Calculated properties

Crystal, Space group, Case, Method, Remark, Result, measured
rutile-type silicon(IV) oxide, -, -, DFT-PBE, doubtful: it includes the strain energy of another functional's geometry, energy relative to the Pna21 phase 188.2 meV per atom, -
FePSe3, R-3, -1% biaxial strain in the (0001) plane, PBE+D3(BJ), doubtful, unit cell dimension a 6.098 Å; lattice parameter c 17.37 Å; D_calc 5.765 g/cm³; mean nearest-neighbour (NN) spacing 2.297 Å; shortest center-to-vertex distance in the Fe coordination polyhedron 2.377 Å; largest Fe–ligand distance in the first coordination shell 2.393 Å, -
GaInO3, R-3, -, DFT-PBEsol, -, heat of formation -1.78 eV per atom, -
Si3GeSn2, I-4m2, at 3 GPa, DFT-PBE, without LO-TO splitting, highest optical phonon frequency at Γ 373 cm^-1, -
B2NP, P-6m2, at 1 GPa, r²SCAN+D3(BJ), -, computed band-gap energy 0.56 eV, -
GeSi3O8, C2, +3% biaxial strain in the (001) plane, HSE06@PBE, -, computed band-gap energy 6.30 eV, -
K2PbGeO4, C2, -, LAK, -, hole conductivity effective mass (directional harmonic mean) 4.499 m_e, -
Ge2Bi2Se2Te3, Cm, -, TASK, -, computed direct band gap 0.586 eV, -
hcp gold, P6_3/mmc, under biaxial strain of -0.5% in the (11-20) plane, DFT-PBE, doubtful, density of electronic states g(E) within roughly 0.2 eV on either side of the Fermi level 0.316 states/eV per atom, -
CaMgNH, I4_1md, -, PBE+D3(BJ), -, wavenumber of the lowest-lying optical phonon at the Brillouin zone centre (negative if imaginary) 120.2 cm^-1; ⟨ε∞⟩ 6.098; polarization-averaged long-wavelength refractive index 2.470, -
Lu5Fe2In4, Pbam, -, DFT-PBE, -, unit cell dimension a 7.748 Å; cell length b 17.80 Å; lattice parameter c 3.583 Å, -
Sr2SbNbO6, Pmm2, -, SevenNet-0 (machine-learned potential), without LO-TO splitting, highest optical phonon frequency at Γ 735 cm^-1, -
In2AlP2Bi, P3m1, -, DFT-PBE, -, density of electronic states g(E) within roughly 0.2 eV on either side of the Fermi level 0.204 states/eV per atom, -
VReS4, P-3m1, -, optB88-vdW, doubtful: it includes the strain energy of another functional's geometry, heat of formation -0.78 eV per atom, -
WVGeSi3, Cm, -, PET-MAD-S 1.6 (machine-learned potential), -, bulk modulus B0 181 GPa, -
YLaTaNbO8, P2, -, DFT-r2SCAN, -, D_calc 6.688 g/cm³; mean nearest-neighbour (NN) spacing 1.988 Å; unit cell dimension a 5.210 Å; cell length b 5.582 Å; lattice parameter c 5.409 Å; angle between the a and c axes of the conventional cell 96.32 deg, -
YBi2O4Br, P4/mmm, -, SCAN, -, computed band-gap energy 1.65 eV, -
copper cobalt tin sulphide, Fmm2, "under biaxial strain of +2% in the (001) plane, other dimensions fixed", PET-OMat-S+D3(BJ) (machine-learned potential), -, total energy per atom referenced to zero strain 8.308 meV per atom; avg. in-plane stress (+ = tension) 3.385 GPa, -
Rb2Sn2H5Br, P4/mmm, at 4 GPa, rSCAN, doubtful, density of electronic states g(E) within roughly 0.2 eV on either side of the Fermi level 0.070 states/eV per atom, -
SnGeSe2, P4/mmm, -, DFT (LDA), doubtful, GH 39.05 GPa; modulus of elasticity (Hill average) 97.72 GPa; elastic stiffness c11 117.3 GPa; elastic stiffness c12 68.19 GPa; elastic stiffness c13 10.67 GPa; elastic stiffness c33 175.6 GPa, -
RuTa4, I4/mmm, at 3 GPa, DFT-PBE, -, cell volume per atom 17.0 A^3/atom, -
Cs4TiGeCl12, R-3m, -, SevenNet-0 (machine-learned potential), -, heat of formation -1.72 eV per atom, -
HfZrN, Pm, -, DFT-r2SCAN, -, heat of formation -1.42 eV per atom, -
zinc-blende aluminum monophosphide, F-43m, in the GaP lattice, rSCAN, -, computed direct band gap 3.857 eV, "unstrained AlP (zincblende, F-43m): smallest direct gap 3.58 eV (300 K)"
NbNiSi, F-43m, -, DFT-PBE, -, cell volume per atom 15.2 A^3/atom, -
HfNbSe2Te2, -, two-dimensional structure, DFT-PBEsol, -, mean nearest-neighbour (NN) spacing 2.670 Å; geometric thickness (center to center of the outermost atoms) 3.470 Å; unit cell dimension a 3.636 Å; cell length b 6.313 Å; mean Nb-site bond distance (CN = 6) 2.701 Å, -
LaBiAl2O6, I-42m, -, AM05, doubtful: it includes the strain energy of another functional's geometry, heat of formation -2.64 eV per atom, -
trigonal Te, P3221, +0.8% uniaxial strain along [1-100], revPBE, doubtful: the differences between the cells may be largely numerical noise or rounding; without LO-TO splitting, highest optical phonon frequency at Γ 138 cm^-1, "unstrained Te (trigonal, P3121): highest zone-centre phonon 140 cm⁻¹ (300 K, Raman scattering)"
WMoS3Se, P3m1, under biaxial strain of -1.5% in the (0001) plane, HSE06@PBE, -, computed direct band gap 2.049 eV, -
Ge2Sb2Se2Te3, Cm, -, DFT-PBE, -, heat of formation -0.11 eV per atom, -
Co, Fm-3m, -, LDA (VWN), -, magnetic moment per atom 1.60 Bohr magnetons per atom, saturation moment per atom 1.7 μB (close-packed cubic)
Co3PtSiGe, Pm, -, DFT-PBE, -, cell volume per atom 12.3 A^3/atom, -